Simulation summary

monoclinic AsP2S3Y6 (C2/m) | DFT (r2SCAN) | reflectance (450 nm) 23 % | reflectance (550 nm) 15 % | reflectance (633 nm) 3 % | reflectance (650 nm) 3 %
orthorhombic Ga2InSr6 (Immm) | DFT (r2SCAN) | formation energy -0.3 eV/atom
tetragonal Al2Sc3Zr (P4/mmm) | DFT (r2SCAN) | permittivity at 633 nm (ε1) -1.0 | permittivity at 633 nm (ε2) 24
monoclinic Al11LaNi (C2/m) | DFT (r2SCAN) | mean Bader basin volume (La) 22.2 Å³ | mean Bader basin volume (Ni) 21.1 Å³ | mean Bader basin volume (Al) 16.1 Å³
orthorhombic manganese chromite (MnCr2O4) (Pnma) | r2SCAN+U | distance to the next valence band of its spin 0.00 eV
monoclinic Pd2Se2Te (P21/m) | DFT (r2SCAN) | states at the Fermi level per eV per atom of its element (Pd 4d) 0.42 | states at the Fermi level per eV per atom of its element (Te 5s) 0.048 | states at the Fermi level per eV per atom of its element (Te 5p) 0.35 | states at the Fermi level per eV per atom of its element (Se 4p) 0.46
tetragonal Ca2InPd5 (I4/mmm) | DFT (r2SCAN) | states at the Fermi level 0.22 per eV per atom
triclinic C5K2N8O9 (P-1) | DFT (r2SCAN) | volume 13 Å³/atom; vs observed: volume = 12.75 Å³/atom (293 K, diffraction)